DFT results

Formula	Space group	System	Theory	Calculated band gap [eV]	measured
rhombohedral LaMnO3	-	spin-unpolarized	PBEsol	0.00	LaMnO3 (orthorhombic perovskite, Pnma): band gap 1.3 eV
CO2	P6222	-	HSE06	8.56	-